We ran DFT-PBE on Ga_As^0 (site 1 of 6) in gallium aluminum arsenide (GaAl5As6) (P3m1) (supercell size: 48 atoms, reference: pure elements) (remark: doubtful) and found that its formation energy is 2.7 eV.
We ran DFT-r2SCAN on the MoTi3Si2C6 (100) surface (C2) (t_film = 9.7 Å) and found that its ⟨d_NN⟩ is 1.900 Å, its distance between the top and bottom atomic planes of the slab is 8.183 Å and its shortest interatomic distance d_min is 1.813 Å.
We ran DFT-PBE on AlLi2BS4 (I-4) and found that its atomic volume is 18 Å³ per atom.
When the (010) surface plane of scandium gallium nitride (Sc2GaN3) (Immm) (t_film = 4.5 Å) is calculated with DFT-PBE, the electron affinity is 2.6 eV.
We ran MACE-MPA-0 (machine-learned potential) on intermetallic CoGa3 (P42/mnm) and found that its heat of formation is -0.3 eV/atom. Experimentally, it has a formation enthalpy of -117.6 kJ/mol (powder, 298 K, direct synthesis calorimetry).
When the (10-10) surface of LuSc2N3 (P-3m1) (8.4 Å film) is calculated with MACE-MPA-0 (machine-learned potential), the E_surf is 2.6 J/m^2.
We ran CHGNet 0.3.0 (machine-learned potential) on the (100) surface of β-tin-type InSb (I-4m2) (14.5 Å film) and found that its E_surf is 0.1 J/m^2.
When Nb_Ta^0 in tantalum niobium carbide (TaNbC2) (P-6m2) (36-atom simulation cell) is calculated with DFT-PBE, the electronic DOS in a window of about ±0.4 eV centered on the Fermi energy is 0.758 states/eV per atom.
When the WTeO6 (10-10) surface (R-3) (t_film = 5.9 Å) is calculated with HSEsol, the IP is 9.8 eV.
We ran DFT-PBEsol on chromium platinum telluride (CrPtTe2) (P-3m1) and found that its electronic DOS in a window of about ±0.2 eV centered on the Fermi energy is 0.649 states/eV per atom, its ⟨v_F⟩ is 4.891 10⁵ m/s, its near-E_F spin polarization is 5.20 % and its max. atomic spin moment m_s is 3.052 μB.
We ran DFT (LDA) on Vac_Al^0 (site 4 of 5) in indium aluminum nitride (InAl5N6) (Cm) (36-atom simulation cell) and found that its total magnetic moment per cell is 2.993 μB and its max. atomic spin moment m_s is 0.691 μB.
We ran DFT-PBE on a two-dimensional (2D) nanosheet of manganese titanium iodide (MnTiI6) (R3) (1 monolayer) and found that its max. atomic spin moment m_s is 4.682 μB.
When Pb3SnSSe2Te (Pmmm) is calculated with DFT (LDA), the incompressibility is 58 GPa.
We ran DFT-PBEsol on Vac_O^0 in rutile ruthenium dioxide (Ru-rich case, periodic cell with 24 atoms) and found that its formation energy is 2.2 eV.
When Ti_Ta in TaLi2SbO6 (R3) (1/4 substitution) is calculated with DFT-PBEsol, the total magnetic moment per cell is 0.999 μB and the max. atomic spin moment m_s is 0.139 μB.
We ran DFT-PBEsol on Vac_Sb^0 (site 4 of 4) in tantalum niobium antimonide (TaNb3Sb4) (Pmm2) (supercell size: 32 atoms, reference: pure elements) (remark: doubtful: it includes the strain energy of another functional's geometry) and found that its formation energy is 4.4 eV.